CsIO3 (R3m): theory against experiment

Volume. In the lab it is 20.37 Å³/atom (296 K, diffraction). Calculations give 21.08 Å³/atom with AM05, 19.66 Å³/atom with DFT-PBEsol, 20.21 Å³/atom with rVV10, 20.07 Å³/atom with r2SCAN+D3, 20.16 Å³/atom with optB88-vdW, 20.28 Å³/atom with r2SCAN0, 20.5 Å³/atom with r2SCANh, 22.17 Å³/atom with DFT-PBE, 20.21 Å³/atom with r2SCAN+D4, 21.23 Å³/atom with PBE0, 21.33 Å³/atom with DFT-HSE06, 20.25 Å³/atom with rSCAN, 20.61 Å³/atom with DFT-r2SCAN and 17.86 Å³/atom with DFT (LDA).

Lattice constant c. Experiment gives 8.087 Å (296 K, diffraction). Calculations give 8.023 Å with vdW-DF3-opt2, 7.744 Å with DFT (LDA), 9.156 Å with revPBE, 8.459 Å with DFT-PBE, 8.405 Å with vdW-DF2, 8.235 Å with DFT-HSE06, 8.116 Å with DFT-r2SCAN, 8.016 Å with DFT-PBEsol, 8.26 Å with AM05, 8.048 Å with r2SCAN+D4, 8.058 Å with SCAN, 7.966 Å with r2SCAN+rVV10, 8.215 Å with PBE0 and 8.82 Å with BLYP.

Lattice constant a. Experiment gives 6.605 Å (296 K, diffraction). Calculations give 6.617 Å with PBE+D3, 6.734 Å with vdW-DF2, 6.574 Å with rVV10, 6.632 Å with DFT-r2SCAN, 6.69 Å with PBE0, 6.361 Å with DFT (LDA), 6.669 Å with DFT-HSE06, 6.532 Å with HSEsol, 6.545 Å with optB86b-vdW, 6.517 Å with DFT-PBEsol, 6.737 Å with DFT-PBE, 6.608 Å with SCAN, 6.628 Å with r2SCANh and 7.007 Å with RPBE.